Simulation summary

When Al5InP2As4 [P3m1, no. 156] (under uniaxial strain of +2% in the [1-100] direction) is calculated with evGW@r²SCAN, the calculated smallest valence-to-conduction band gap at the same k-point is 2.042 eV.
We ran MS-PBEl on Ag2GeTe3 [Cmc21, no. 36] (biaxial ε_∥ = -1.5%, (100) plane) (remark: doubtful: the gap is so narrow that the bands may be crossed or inverted) and found that its calculated smallest valence-to-conduction band gap at the same k-point is 0.149 eV.
When a two-dimensional crystal of ordered SnSe0.75Te0.25 is calculated with LDA, the calculated smallest valence-to-conduction band gap at the same k-point is 0.979 eV.
We ran MS2 on HfMnIrGe [F-43m, no. 216] (fixed TiMnIrGe cell) and found that its calculated smallest valence-to-conduction band gap at the same k-point is 1.070 eV.
We ran r²SCAN on Cu2CdHfSe2Te2 [Fmm2, no. 42] and found that its calculated smallest valence-to-conduction band gap at the same k-point is 1.020 eV.
When lithium hexafluoroplumbate [R3, no. 146] is calculated with HSE06, the calculated smallest valence-to-conduction band gap at the same k-point is 5.657 eV.
We ran LDA on C29H23OP [Cc, no. 9] (under an applied pressure of 1 GPa) and found that its calculated smallest valence-to-conduction band gap at the same k-point is 3.356 eV.
When SrAuTeF [P4/nmm] is calculated with CAM-B3LYP, the calculated smallest valence-to-conduction band gap at the same k-point is 3.968 eV.
When KRbCu2C4 [P4/mmm] is calculated with LDA, the calculated smallest valence-to-conduction band gap at the same k-point is 1.934 eV.
When Sr2HfS4 [Pbam, no. 55] is calculated with DD-RSH-CAM, the calculated smallest valence-to-conduction band gap at the same k-point is 2.780 eV.
We ran HSE06+D3(BJ) on C48H20Cl4 [P-1, no. 2] (under an applied pressure of 2 GPa) (remark: doubtful: the cell isn't fully relaxed) and found that its calculated smallest valence-to-conduction band gap at the same k-point is 2.728 eV.
We ran TASK on Mg2BeCd3Te6 [P3m1, no. 156] and found that its calculated smallest valence-to-conduction band gap at the same k-point is 2.421 eV.
When LiCd2GaSe4 [I-4] is calculated with HSE06, the calculated smallest valence-to-conduction band gap at the same k-point is 2.238 eV and the hole effective mass m_h* harmonically averaged over directions is 0.395 m0.
We ran r²SCAN0 on PbZn3Te4 [I-42m] and found that its calculated smallest valence-to-conduction band gap at the same k-point is 3.018 eV.
When BaTa2Se2S4 [Cm, no. 8] (under an applied pressure of 1 GPa) is calculated with r²SCAN0, the calculated smallest valence-to-conduction band gap at the same k-point is 2.674 eV.
We ran PBEsol on bismuth oxyselenide [I4/mmm, no. 139] (under uniaxial strain of -0.8% in the [100] direction) and found that its calculated smallest valence-to-conduction band gap at the same k-point is 1.398 eV.
We ran rVV10 on AlGa3S4Br4 [Cm] (on the lattice of AlGa3S4I4) and found that its calculated smallest valence-to-conduction band gap at the same k-point is 1.899 eV.
We ran HSE06+D3(BJ) on C16F8I2 [P21/c, no. 14] (under an applied pressure of 8 GPa) and found that its calculated smallest valence-to-conduction band gap at the same k-point is 2.603 eV and its hole effective mass m_h* harmonically averaged over directions is 1.495 m0.
When silica [P6222, no. 180] is calculated with HSE06, the calculated smallest valence-to-conduction band gap at the same k-point is 7.615 eV. Experimentally, SiO2 (P42/mnm) has an optical gap of 8.75 eV (single crystal, 290 K, optical absorption threshold).
When hexagonal lanthanum oxide [P-3m1, no. 164] (shear strain of +3.6% between the [0001] and [1-100] directions) is calculated with TASK, the calculated smallest valence-to-conduction band gap at the same k-point is 5.387 eV. In experiments on La2O3 (C-form, Ia-3), the optical gap is 5.6 eV (film, onset of strong absorption, UV absorption edge).
When Rb4ZnCdGeSn [Cm, no. 8] is calculated with PBEsol, the calculated smallest valence-to-conduction band gap at the same k-point is 0.402 eV.
We ran evGW@r²SCAN on Ba3In2As2P2 [Cm] (+0.75% biaxial strain in the (001) plane) and found that its calculated smallest valence-to-conduction band gap at the same k-point is 1.124 eV.
When Se2S [P1] (-3.6% biaxial strain in the (001) plane, other dimensions held) is calculated with HSE06+D3, the calculated smallest valence-to-conduction band gap at the same k-point is 2.302 eV, the hole effective mass m_h* harmonically averaged over directions is 1.198 m0, the strain energy per atom is 4.210 meV/atom and the average in-plane stress (σ_xx + σ_yy)/2 (tensile > 0) is -0.556 GPa.
We ran PBEsol0 on Zr2HfS2Se4 [P3m1, no. 156] (biaxially strained by +1.5% in the (0001) plane, cell otherwise fixed) and found that its calculated smallest valence-to-conduction band gap at the same k-point is 2.435 eV and its median optical transition energy E_med is 5.601 eV.
We ran LDA on C20H14F4O4 [P-1, no. 2] (under an applied pressure of 0.5 GPa) and found that its calculated smallest valence-to-conduction band gap at the same k-point is 2.315 eV.
We ran GW (G0W0@r²SCAN) on Pb4STe3 [R-3m] (+3% biaxial strain in the (0001) plane) and found that its calculated smallest valence-to-conduction band gap at the same k-point is 0.792 eV.
When CSe2 [Pnma] is calculated with r²SCAN+rVV10, the calculated smallest valence-to-conduction band gap at the same k-point is 2.798 eV.
We ran HSE12s on C10H7N3 [P-1, no. 2] (biaxial ε_∥ = +2.4%, (010) plane) and found that its calculated smallest valence-to-conduction band gap at the same k-point is 3.166 eV.
When MgZnGa4O8 [Amm2, no. 38] (fixed MgZnAl4O8 cell) is calculated with LDA, the calculated smallest valence-to-conduction band gap at the same k-point is 3.264 eV. In experiments on unstrained Zn0.5Mg0.5Ga2O4 (alloy, spinel, Fd-3m), the optical gap is 4.75 eV (single crystal, 298 K, direct, from α² extrapolation, optical absorption).
When CdSn2ZnO4 [Imm2, no. 44] (fixed MgSn2ZnO4 cell) is calculated with GW (G0W0@HSE06), the calculated smallest valence-to-conduction band gap at the same k-point is 2.117 eV.
We ran HSE06@PBE on Mg2ZnO3 [I4/mmm, no. 139] (biaxial ε_∥ = +0.5%, (100) plane) and found that its calculated smallest valence-to-conduction band gap at the same k-point is 4.981 eV.
We ran RS-DDH on CsInMo2O8 [P-3m1, no. 164] and found that its calculated smallest valence-to-conduction band gap at the same k-point is 7.443 eV.